compound & symmetry & case & theory & theoretical band gap [eV] & measured \\
\hline
orthorhombic FeNiSi$_{8}$ & Cmmm & - & HSE06 & 0.0 & - \\
orthorhombic BaO7Te2Zn & Ama2 & -3% biaxial strain in the (001) plane, other dimensions held & optB88-vdW & 2.2 & - \\
orthorhombic Rb$_{2}$CuAuC$_{4}$ & Pmmm & at 1 GPa & evGW@r²SCAN & 3.6 & - \\
orthorhombic Ba$_{2}$Y$_{2}$Ag$_{2}$S$_{4}$TeSe & Amm2 & - & HSEsol & 1.8 & - \\
Hf2W3 & R-3m & on the lattice of Ti2W3 & r²SCAN+SOC & 0.0 & - \\
cubic Au$_{3}$VTe$_{4}$ & P$\bar{4}$3m & - & HSE06 & 1.0 & - \\
monoclinic InAlBP$_{3}$ & Cm & - & PBEsol & 0.5 & - \\
triclinic In$_{6}$Te$_{3}$Se$_{2}$S & P1 & - & rVV10 & 0.5 & - \\
tetragonal ZrPd$_{2}$Ag & I4/mmm & - & HSE06 & 0.0 & - \\
rhombohedral MgPb$_{2}$ZnTe$_{4}$ & R3m & - & PBE0 & 1.7 & - \\
In2Te5 & I4/m & -1.5% biaxial strain in the (001) plane & HSE06 & 1.6 & - \\
InBiS3 & Cmc21 & - & optB88-vdW & 1.3 & InBiS3 (Pnma): band gap 1.3 eV (film, 500 nm, optical absorption) \\
tetragonal TiCoPtGa & I$\bar{4}$m2 & at 4 GPa & rMS-RPBEl & 0.0 & - \\
trigonal TiSi$_{5}$C$_{6}$ & P3m1 & - & PBEsol & 1.1 & - \\
ScTiP2 & R-3m & at 5 GPa & PBEsol & 0.0 & - \\
V2Ni3 & I4/mmm & on the lattice of V2Pd3 & r²SCAN+rVV10 & 0.0 & - \\
Li3TaO4 & C2/m & +1% biaxial strain in the (001) plane & DSH & 5.6 & unstrained Li3TaO4 (alloy, Fm-3m): band gap 4.65 eV \\
tetragonal Sr$_{2}$PdAuN & P4/mmm & in the unit cell of Sr$_{2}$PdCuN & MS-B86bl & 0.0 & - \\
orthorhombic Nb$_{4}$Mo$_{3}$Ir & Pmmm & - & PBEsol+DMFT & 0.0 & - \\
TaNb3C2Sb2 & P3m1 & - & HSE12+SOC & 0.0 & - \\
BeZnSi2Bi4 & I-4 & - & N12 & 0.0 & - \\
triclinic AlGaP$_{2}$Te$_{6}$Se$_{2}$ & P1 & - & r²SCANh & 1.1 & - \\
hexagonal Sc$_{2}$SeP & P6$_{3}$/mmc & - & HSE06 & 0.0 & - \\
NbMoCu2Al4 & P-4m2 & - & MS-PBEl & 0.0 & - \\